First-principles data

Compound & Symmetry & Functional & Average volume per atom [Å³ per atom] & measured \\
\hline
Ag$_2$ZnBr$_3$Cl & Pmn2$_1$ & r2SCAN+rVV10 & 27.0 & - \\
LiAlS2 & P-4m2 & r2SCAN & 19.5 & - \\
KMnTe2 & I-4m2 & r2SCAN & 33.6 & - \\
BaPbSn & P$\bar{3}$m1 & r2SCAN+rVV10 & 36.2 & - \\
MgBe$_2$P$_2$ & P$\bar{3}$m1 & r2SCAN+rVV10 & 14.2 & - \\
Ruddlesden–Popper K$_2$SrTa$_2$O$_7$ & - & HSE06 & 14.4 & volume = 14.42 Å³/atom (diffraction) \\
CdZr(AsO$_4$)$_2$ & I$\bar{4}$m2 & HSE06 & 12.2 & - \\
TlGe$_3$TeI$_5$ & P3m1 & optB86b-vdW & 34.9 & - \\
LiYP$_2$S$_6$ & P$\bar{3}$1c & r2SCAN+D4 & 22.3 & - \\
YBr$_3$ (yttrium tribromide) & P6$_3$/mcm & r2SCAN+rVV10 & 35.1 & - \\
LiGa$_2$Al$_2$ & Cmmm & r2SCAN & 16.0 & - \\
Ag$_9$Au$_7$S$_8$ & R$\bar{3}$m & r2SCAN & 20.6 & - \\
LiSn & Pm-3m & PBEsol & 19.6 & LiSn (P2/m): volume = 20.53 Å³/atom (diffraction) \\
TaP (tantalum monophosphide) & P6$_3$/mmc & r2SCAN & 15.7 & - \\
Co3Sn3H & P-6m2 & r2SCAN & 14.9 & - \\
Li$_2$BaAs$_2$ & I4/mmm & r2SCAN & 22.1 & - \\
GeSiO4 & I-4 & r2SCAN & 15.3 & - \\
AlSnF$_5$ & C2/c & r2SCAN & 13.4 & - \\
FeO(OH) & R3m & r2SCAN+rVV10 & 9.2 & FeO(OH) (Cmc21): volume = 9.31 Å³/atom (diffraction) \\
Na$_2$SnSb$_2$ & I$\bar{4}$2d & r2SCAN+rVV10 & 32.0 & - \\
TlMnF$_4$·H$_2$O & C2/c & r2SCAN+U & 12.6 & volume = 12.66 Å³/atom (diffraction) \\
Cs$_2$Mo$_3$Sb$_3$ & P$\bar{6}$m2 & r2SCAN+rVV10 & 32.1 & - \\
BaP$_2$TeO$_8$ & C2/m & r2SCAN & 15.0 & - \\
PaBO$_4$ & I4$_1$/amd & r2SCAN & 10.9 & - \\